Computed values

Compound & Space group & Case & Theory & Result & lab value \\
\hline
Ir2Sc2O7 & #227 & Bi atom occupying an Ir lattice site, 1 of 8 replaced & r²SCAN & lattice parameter along the a axis 9.965 angstrom; mean distance between the dopant and its 6 nearest neighbours 2.300 angstrom; relative variation of the volume per atom 3.492 % & - \\
orthorhombic ZnGeN2 & Pna21 & W substituting for Zn, 1 in 8 & PBEsol & lattice parameter along the a axis 5.497 angstrom; unit cell dimension b 6.456 angstrom; lattice parameter c 5.205 angstrom; mean distance between the dopant and its 4 nearest neighbours 2.044 angstrom; relative variation of the volume per atom 2.030 % & - \\
V$_{4}$Cr$_{2}$Mn$_{3}$ intermetallic & P$\bar{3}$m1 & - & r²SCAN & lattice parameter along the a axis 4.033 angstrom; lattice parameter c 7.490 angstrom & - \\
K$_{3}$B$_{6}$O$_{10}$Cl & R3m & - & HSE06 & lattice parameter along the a axis 10.08 angstrom; lattice parameter c 8.961 angstrom & a = 10.062, c = 8.836 Å (293 K, diffraction) \\
Nb$_{14}$VPt intermetallic & P4/mmm & Mo$_\text{Nb}$ defect (site 1 of 5), substitution level 1/28 & r²SCAN & lattice parameter along the a axis 6.527 angstrom; lattice parameter c 6.522 angstrom; mean distance between the dopant and its 8 nearest neighbours 2.775 angstrom; relative variation of the volume per atom -0.446 % & - \\
TlAgGeF$_{6}$ & P312 & - & HSE06 & lattice parameter along the a axis 5.942 angstrom; lattice parameter c 5.582 angstrom & - \\
YPdGa$_{2}$ intermetallic & Cmcm & - & r²SCAN & lattice parameter along the a axis 4.410 angstrom; unit cell dimension b 10.11 angstrom; lattice parameter c 6.576 angstrom; volumetric mass density 7.585 g/cm^3; ⟨d$_{NN}$⟩ 2.678 angstrom; minimum interatomic distance 2.566 angstrom & - \\
UCoGa intermetallic & P$\bar{6}$2m & Hg$_\text{Ga}$ defect, 16.7% Hg doping & PBEsol & lattice parameter along the a axis 6.501 angstrom; lattice parameter c 3.972 angstrom; mean distance between the dopant and its 12 nearest neighbours 2.898 angstrom; relative variation of the volume per atom 2.516 % & - \\